First-principles data

Tl2VCS(11-20) slab [P-6m2], 5.2 Å film
functional: r²SCAN
maximum atom-resolved spin moment: 0.927 Bohr magnetons

LaPd2Sb2(100) slab [P4/nmm], 7.0 Å film
functional: r²SCAN
DOS within ~0.2 eV of EF: 0.484 states/eV per atom

SrTaNO2 [Pmc21], (010) surface, 17.2 Å film
functional: r²SCAN
conduction band minimum below the vacuum level: 3.74 eV

rock-salt GaAs [Fm-3m]
functional: PBE
cell volume per atom: 19.7 Å3/atom
measured: GaAs (F-43m): volume = 22.59 Å³/atom (diffraction)

In3GaP2As2 [Pm]
functional: PBEsol
cell volume per atom: 25.3 Å3/atom

MgZnSc2Al2O8 [Imm2]
functional: PBE
calculated Eg: 3.84 eV

ScInGaN3 [P21/m], (100) surface, 16.7 Å film
functional: PBE
mean nearest-neighbour distance: 2.141 Å
slab thickness between the outermost nuclei: 15.59 Å
shortest interatomic distance: 1.942 Å

RuCo [P2/m], (001) surface, 12.7 Å film
functional: PW91
remark: doubtful: it includes the strain energy of another functional's geometry
γ_surf: 2.44 J/m2

ordered In0.5Al0.5P [P-4m2], Cu_i^{×}, 32-atom cell, from the pure elements
functional: r2SCAN+rVV10
formation energy: 2.06 eV

Ca2MgWO6 [P21/c]
functional: r²SCAN
density: 5.494 g/cm^3
mean nearest-neighbour distance: 2.022 Å
unit cell dimension a: 5.415 Å
b-axis length: 5.562 Å
unit cell dimension c: 9.413 Å
angle β between the conventional lattice vectors a and c: 125.0 degrees
measured: a = 5.422, b = 5.547 Å (powder X-ray diffraction, on the paper's own axes)

ordered Hf0.5Ti0.5Si2 [F222]
functional: MACE-MPA-0 (machine-learned potential)
remark: without LO-TO splitting
maximum zone-center phonon frequency (no LO-TO splitting): 334 cm^-1

Hg3Zn2SeTe4 [Cm]
functional: Stillinger-Weber (force field)
cell volume per atom: 30.2 Å3/atom